Simulation summary

With GGA-PBEsol, we obtain for Ca2BiI (space group No. 123) a formation enthalpy of -1.20 eV/atom. With GAM, we obtain for Ti2W2CoPt3Si8 (space group No. 12) (P = 16 GPa) a density of states within about 0.4 eV of the Fermi energy of 0.468 states/eV per atom. With r²SCAN, we obtain for K2BaIrO5 (space group No. 71) (P = 6 GPa) a longest Ir bond length in the first coordination shell of 1.936 Å and a volumetric strain of -6.348 %. Calculations on CrPt6Sb (space group P4/mmm) with DFT-LDA (remark: doubtful: it includes the strain energy of another functional's geometry) yield a formation enthalpy of -0.14 eV/atom. With HISS, we obtain for MnFeNi4Ga2 (space group No. 123) (remark: doubtful: it relaxed to a cell whose proportions differ from the given one's by over 8%) an atomic volume of 12.1 Å³ per atom. Calculations on LuCu2Si (space group No. 63) (+1% equibiaxial strain in (100)) with PET-OMat-S (machine-learned potential) yield a strain energy of 1.480 meV/atom and a half-trace of the in-plane stress tensor (compression negative) of 1.489 GPa. With r²SCAN, we obtain for Rb3KZn2Pb2 (space group No. 6) a d_min(Zn–first shell) of 2.654 Å and a longest Zn bond length in the first coordination shell of 2.660 Å. Calculations on GdCoPb5 (space group No. 123) with GGA-PBEsol yield a density of states within about 0.2 eV of the Fermi energy of 0.703 states/eV per atom, a spin polarization P close to the Fermi level of -23.11 %, a G_VRH of 14.95 GPa, an E_Hill of 41.43 GPa, a c11 of 79.00 GPa and a c12 of 53.36 GPa. In experiments on unstrained SiC (R3m), the volume is 10.33 Å³/atom (diffraction). Calculations on silicon carbide (space group No. 156) (uniaxial strain ε = +1% along [1-100]) with GFN1-xTB (tight binding) yield an atomic volume of 11.4 Å³ per atom. Calculations on RbTlCu2H4 (space group F-43m) with r2SCAN-L yield an atomic volume of 14.2 Å³ per atom. Calculations on Fe7Al2 (space group P-3m1) with PET-OMat-S (machine-learned potential) yield a lowest ω_opt(Γ) (< 0 if imaginary) of 132.4 cm-1. Calculations on Sc4TeSe5 (space group No. 5) (+3.6% [100] uniaxial strain, lateral dimensions fixed) with HSE yield a mean nearest-neighbour distance of 2.720 Å, a d_min(Te–first shell) of 2.890 Å and a longest Te bond length in the first coordination shell of 2.904 Å. Calculations on Sr3HfMn2O9 (space group P-3m1) with HSE yield a lattice constant a of 5.487 Å, a c-axis lattice parameter of 6.755 Å, a ρ of 6.554 g/cm³ and a mean nearest-neighbour distance of 2.056 Å. With PET-OMat-S (machine-learned potential), we obtain for CaMgPd2Si2 (space group No. 164) an atomic volume of 18.4 Å³ per atom. Calculations on SnGePb4 (space group Cm) with r²SCAN yield a density of states within about 0.2 eV of the Fermi energy of 0.205 states/eV per atom. When unstrained NaF (Fm-3m) is measured, the volume is 12.49 Å³/atom (341 K, diffraction). Calculations on B1 sodium fluoride (+1.6% equibiaxial strain in (001)) with PBEsol+D3(BJ) yield an atomic volume of 12.2 Å³ per atom. Calculations on Rb2LiCrH6 (space group No. 164) with DFT-LDA yield a total magnetic moment per atom of 0.30 μ_B/atom. With r²SCAN, we obtain for V2Pt3 (space group No. 71) (P = 3 GPa) a longest Pt bond length in the first coordination shell of 2.786 Å and a volumetric strain of -1.115 %. With r²SCAN, we obtain for TiTaNiGa5 (space group No. 123) (in the TiTaNiAl5 lattice) a density of states within about 0.2 eV of the Fermi energy of 0.541 states/eV per atom, a spin polarization P close to the Fermi level of 1.09 %, a G_VRH of 73.24 GPa, an E_Hill of 184.9 GPa, a c11 of 203.9 GPa and a c12 of 108.4 GPa. Experimentally, CBr4 (C2/c) at ambient pressure has a density of 3.42 g/cm³. Calculations on carbon tetrabromide phase II (P = 6 GPa) with r2SCAN+D3(BJ) yield a lattice constant a of 19.39 Å, a lattice parameter b of 10.70 Å, a c-axis lattice parameter of 18.98 Å, a ρ of 4.869 g/cm³, a mean nearest-neighbour distance of 1.927 Å and a d_min(C–first shell) of 1.921 Å. With GGA-PBEsol, we obtain for Sn4GeSiC2 (space group No. 6) (P = 2 GPa) a density of states within about 0.2 eV of the Fermi energy of 0.232 states/eV per atom. With r²SCAN, we obtain for Ga2YB2N5 (space group R3m) a harmonic mean of the directional hole effective masses of 0.580 mₑ and a median energy of optical transitions of 7.580 eV. With DFT-LDA, we obtain for CuHgTlTe3 (space group No. 8) a G_VRH of 16.79 GPa, an E_Hill of 45.13 GPa, a polycrystalline Poisson's ratio ν (Hill average) of 0.344, a longitudinal wave velocity of the polycrystalline aggregate of 3.070 km s⁻¹, a S-wave velocity of the polycrystalline material of 1.496 km s⁻¹ and an elastic-constant Debye temperature TD of 158.6 K. Calculations on Ca2MgSbBi (space group No. 36) with GGA-PBEsol yield a K0 of 36 GPa. With PBEsol+DMFT, we obtain for Mn3Ir (space group P63/mmc) (at 2 GPa) a largest lasting magnetic moment of any d shell in the paramagnetic regime of 0.361 Bohr magnetons, a maximum instantaneous local moment of a d shell of 2.076 Bohr magnetons and a quasiparticle mass enhancement of 1.457. Calculations on SrGe5Te6 (space group No. 12) with HSE yield a computed smallest valence-to-conduction band gap at the same k-point of 1.204 eV. Calculations on HgCu5 (space group No. 189) with HISS (remark: without LO-TO splitting) yield a highest phonon wavenumber at q = 0 (without LO–TO splitting) of 204 cm-1. Calculations on Li2InGa4 (space group C2/m) with PET-MAD-S 1.6 (machine-learned potential) (remark: doubtful: it relaxed to a cell whose proportions differ from the given one's by over 8%) yield a K0 of 38 GPa. Calculations on In5BAlN7 (space group No. 160) with PET-OMAD-S (machine-learned potential) (remark: without LO-TO splitting) yield a highest phonon wavenumber at q = 0 (without LO–TO splitting) of 633 cm-1. Calculations on Mn2CrSe6 (space group No. 12) with mBEEF yield a total magnetic moment per atom of 0.91 μ_B/atom. With r²SCAN, we obtain for Ba3V2O8 (space group R-3m) a threshold energy for strong absorption (10 per micrometer) of 4.347 eV, a R(589 nm) of 12.91 %, a refractive index at a wavelength of 589 nm of 2.122, an optical extinction coefficient at a wavelength of 589 nm of 0.000, a refractive index at a wavelength of 193 nm of 2.140 and an optical extinction coefficient at a wavelength of 193 nm of 0.935. With PET-OMat-S (machine-learned potential), we obtain for Co5Ga6 (space group No. 71) (remark: without LO-TO splitting) a highest phonon wavenumber at q = 0 (without LO–TO splitting) of 274 cm-1.